Computed values

Formula  Symmetry  Case  experiment  Method  Remark  Result
NbB  P21/m  -  NbB (Cmcm): band gap 0 eV (a metal, no gap)  hybrid DFT (HSE06)  -  calculated band gap Eg 0.0 eV
strontium bismuth hydride (Sr2BiH2)  I4/mmm, no. 139  -  -  optB86b-vdW+SOC  -  D(E) averaged from about 0.4 eV below to about 0.4 eV above EF 0.157 states/eV per atom
In4As3P  Cm  -  -  DFT (r2SCAN)  without LO-TO splitting  maximum zone-center phonon frequency (no LO-TO splitting) 302 1/cm
TiMo2Ga intermetallic  P4/mmm, no. 123  -  -  r2SCAN+SOC  -  calculated band gap Eg 0.0 eV
Sc3K3Se2STe3  Cm, no. 8  -0.8% uniaxial strain along [100]  -  DFT (PBEsol)  doubtful  static k value 16
Nb7Au intermetallic  P4/mmm, no. 123  -  -  HSE12s  -  calculated band gap Eg 0.0 eV
La2Zn2GeSn  P-6m2, no. 187  -  -  DFT-LDA  -  D(E) averaged from about 0.2 eV below to about 0.2 eV above EF 0.755 states/eV per atom
luzonite-type Ga3InN4  -  -  -  DFT (PBEsol)  -  largest normal-mode wavenumber at the simulation cell's Brillouin-zone center 649.2 1/cm; enthalpy of mixing ΔH_mix from the F-43m end members GaN and InN 41.71 meV/atom
CaMgZn2Al2 intermetallic  P-3m1, no. 164  -  -  DFT (PBEsol)  -  lowest optical phonon frequency at Γ (imaginary shown as negative) 74.28 1/cm; ρph(300 K) in the ab plane 15.79 μΩ·cm; 300 K lattice-scattering resistivity along c 23.20 μΩ·cm; electron-phonon coupling constant λ 0.472; electronic mean free path ℓ at 300 K 8.602 nm
lead cadmium tin selenide (PbCdSnSe3)  P3m1, no. 156  -  -  DFT (r2SCAN)  -  hole effective mass (harmonic mean over directions) 0.366 m0
strontium zirconium manganese oxide (Sr2ZrMnO6)  Fm-3m, no. 225  -  -  PBEsol+U  not the ground state  net magnetization 0.3 μB per atom
cobalt bismuth telluride (CoBiTe)  Pmn2_1, no. 31  -  -  r2SCAN+rVV10  -  D(E) averaged from about 0.2 eV below to about 0.2 eV above EF 0.388 states/eV per atom
iron cobalt germanide (Fe3Co4Ge2)  P-3m1, no. 164  -  -  PET-OMat-S (machine-learned potential)  -  isotropic shear modulus μ (Hill approximation) 73.77 GPa; Young's modulus (Voigt–Reuss–Hill average) 193.3 GPa; elastic constant C11 303.6 GPa; elastic constant C12 122.9 GPa; elastic constant C13 91.78 GPa; elastic constant C33 307.5 GPa
Hg4Pb2Se3S3  P1, no. 1  +3% biaxial strain in the (001) plane, other dimensions held  -  evGW0@r2SCAN  -  calculated direct gap Eg,dir 2.110 eV
BiOF  R-3m, no. 166  -  -  DFT (PBEsol)  without LO-TO splitting  maximum zone-center phonon frequency (no LO-TO splitting) 477 1/cm
Y2TeS  P6_3/mmc, no. 194  -  -  DFT (PBEsol)  -  K0 84 GPa